At the GW (G₀W₀@PBE) level, lonsdaleite (C) (P63/mmc) (-0.8% biaxial strain in the (0001) plane) shows a calculated VBM–CBM gap of 4.5 eV. As measured, unstrained C (diamond, Fd-3m) has a band gap of 5.47 eV. According to HSE06, CSn₂N₄ (#6) has a calculated VBM–CBM gap of 1.0 eV. At the AM05 level, TaNi₂ (#139) shows a calculated VBM–CBM gap of 0.0 eV. At the r2SCAN level, La2Au2GeIn (P3m1) (+3% uniaxial strain along [1-100], other dimensions held) shows a calculated VBM–CBM gap of 0.0 eV.